{"compound": "titanium niobium nitride (TiNb₂N₃)", "space_group": "P4/mmm", "method": "DFT (r2SCAN)", "mean atomic volume [Å3/atom]": 11}
{"compound": "In3Sb2As", "space_group": "I-4m2", "method": "DFT (PBEsol)", "calculated energy gap [eV]": 0.0}
{"compound": "CdI2-type magnesium dibromide", "system": "under biaxial strain of -1% in the (0001) plane", "method": "PET-OMat-S+D3(BJ) (machine-learned potential)", "elastic strain energy [meV atom⁻¹]": 1.330, "half-trace of the in-plane stress tensor (compression negative) [GPa]": -0.817}
{"compound": "gallium indium aluminum phosphide (Ga₂InAlP₄)", "space_group": "P3m1", "system": "ordering with P3m1 symmetry, 10% of pairs unlike", "method": "TPSS", "remark": "doubtful: it includes the strain energy of another functional's geometry", "total energy with respect to the P3m1 configuration with 40% unlike-atom pairs [meV atom⁻¹]": -1.195}
{"compound": "ScAlN2", "space_group": "C2/m", "system": "+3% biaxial strain in the (001) plane, other dimensions held", "method": "DFT-LDA", "elastic strain energy [meV atom⁻¹]": 29.22, "half-trace of the in-plane stress tensor (compression negative) [GPa]": 15.15}
{"compound": "iridium molybdenum oxide (IrMoO₄)", "space_group": "Cmmm", "system": "at 10 GPa", "method": "DFT-LDA", "remark": "not the ground state", "density of states at the Fermi energy [states/eV per atom]": 0.549, "electron spin polarization in an energy window around E_F [%]": 22.22, "maximum atom-resolved spin moment [μ_B]": 0.191}
{"compound": "Zn2Cd2SeTe3", "space_group": "R3m", "method": "DFT (PBE)", "B_0 [GPa]": 41}
{"compound": "Co-Pt-Ni compound CoPtNi", "space_group": "P3m1", "method": "DFT (PBE)", "net spin moment [μB/atom]": 0.9}
{"compound": "zirconium platinum silicide (ZrPt₃Si₄)", "space_group": "Pm", "system": "under biaxial strain of +1.5% in the (001) plane", "method": "SevenNet-l3i5 (machine-learned potential)", "mean atomic volume [Å3/atom]": 17}
{"compound": "cesium palladium copper fluoride (Cs₂PdCuF₆)", "space_group": "Fm3̄m", "method": "PBE+rVV10L+U", "electronic density of states near the Fermi level (within about 0.2 eV) [states/eV per atom]": 0.422}
{"compound": "YAl5N6", "space_group": "P3m1", "system": "+1.5% biaxial strain in the (11-20) plane", "method": "DFT-LDA", "electron effective mass m* [m₀]": 1.07}
{"compound": "Cd₂Zn₂S₃Se", "space_group": "P3m1", "system": "under biaxial strain of +3% in the (0001) plane", "method": "DFT (PBEsol)", "lowest zone-center optical phonon frequency (negative if imaginary) [cm⁻¹]": 30.96}
{"compound": "h-boron nitride", "system": "+2.4% [11̄00] uniaxial strain", "method": "r2SCAN+rVV10", "calculated minimum direct band gap [eV]": 4.028, "experiment": "BN (hexagonal (layered), P63/mmc): smallest direct gap = 6.42 eV (film, 300 K, photocurrent excitation spectroscopy)"}
{"compound": "ZnAl", "space_group": "R-3m", "system": "+2% biaxial strain in the (0001) plane", "method": "DFT (PBE)", "lowest zone-center optical phonon frequency (negative if imaginary) [cm⁻¹]": 124.2}
{"compound": "thallium lead triiodide (TlPbI₃)", "space_group": "Pm3̄m", "method": "revPBE", "directionally averaged hole effective mass (harmonic mean) [m₀]": 0.169, "Hill-averaged shear modulus G_H [GPa]": 5.01, "Young's modulus (Voigt–Reuss–Hill average) [GPa]": 13.30, "elastic stiffness coefficient c11 [GPa]": 30.31, "elastic stiffness coefficient c12 [GPa]": 4.23}
{"compound": "Ga4P3As", "space_group": "Cm", "system": "+3% uniaxial strain along [010]", "method": "DFT (PBE)", "lattice parameter a [angstrom]": 13.01, "b-axis length [angstrom]": 4.054, "lattice parameter c [angstrom]": 6.754, "mass density [g cm⁻³]": 4.237, "average nearest-neighbour interatomic distance [angstrom]": 2.395, "shortest P–X distance (X in the first shell) [angstrom]": 2.374}
{"compound": "Cr3Ge", "space_group": "Pm-3m", "system": "-1.5% biaxial strain in the (111) plane", "method": "DFT (r2SCAN)", "mean atomic volume [Å3/atom]": 12}
{"compound": "Hg₇S₄Se₃", "space_group": "R3m", "method": "PET-OMAD-S+D3(BJ) (machine-learned potential)", "remark": "without LO-TO splitting", "maximum zone-center phonon frequency (no LO-TO splitting) [cm⁻¹]": 282}
{"compound": "NiAs-type scandium monotelluride", "space_group": "P6₃/mmc", "method": "DFT (PBEsol)", "electronic density of states near the Fermi level (within about 0.2 eV) [states/eV per atom]": 0.764, "mean Fermi velocity ⟨v_F⟩ [10⁵ m/s]": 3.458}
{"compound": "Ce-Li-Bi compound CeLiBi", "space_group": "F4̄3m", "method": "PET-OMat-S (machine-learned potential)", "mean atomic volume [Å3/atom]": 27}
{"compound": "Cd₂AsCl", "space_group": "P3m1", "system": "under biaxial strain of -2.4% in the (0001) plane", "method": "PW91", "half-trace of the in-plane stress tensor (compression negative) [GPa]": -2.007}
{"compound": "ruthenium cobalt nickel silicide (RuCoNi₂Si₈)", "space_group": "R3m", "system": "at 2 GPa", "method": "PET-MAD-S 1.6 (machine-learned potential)", "mean atomic volume [Å3/atom]": 13}
{"compound": "Bi3SbTe6", "space_group": "R3m", "system": "-2.4% biaxial strain in the (0001) plane", "method": "PBE+D3(BJ)", "remark": "doubtful: the gap is so narrow that the bands may be inverted", "electron effective mass m* [m₀]": 0.14}
{"compound": "La-Ag-Zn-Pb compound La₂Ag₄ZnPb", "space_group": "R3̄m", "method": "PET-OMAD-S (machine-learned potential)", "formation energy per atom [eV per atom]": -0.2}